First-principles data

monoclinic ordered ZrSi1.25Ge0.75 (Cm, no. 8) was studied in PBEsol, where its volume equals 16.8 Å³ per atom.
Within mBEEF, cubic LaTiO3 (Pm-3m) (at 4 GPa) is found to have a volume of 11.9 Å³ per atom. Measurements on LaTiO3 (Pm-3m) at ambient pressure find a volume of 12.05 Å³/atom (diffraction).
Nb2Co3Si (P63/mmc) was studied in PET-OMat-S (machine-learned potential), where its volume equals 12.9 Å³ per atom.
CaGe2O5 (P-1) was studied in PET-MAD-S 1.6 (machine-learned potential), where its volume equals 11.4 Å³ per atom. When CaGe2O5 (P-1) is measured, the volume is 11.35 Å³/atom (diffraction).
RbZnSeH (R-3m) was studied in HSE06, where its volume equals 23.6 Å³ per atom.
tetragonal AgFeRh4Al2 (P4/mmm, no. 123) was studied in PBEsol, where its volume equals 13.7 Å³ per atom.
Within r2SCAN, Sc6Cu2Ga3Sn (I4mm) is found to have a volume of 18.8 Å³ per atom.
tetragonal Cu3AgIn5 (I-4m2, no. 119) was studied in MS2, where its volume equals 19.6 Å³ per atom.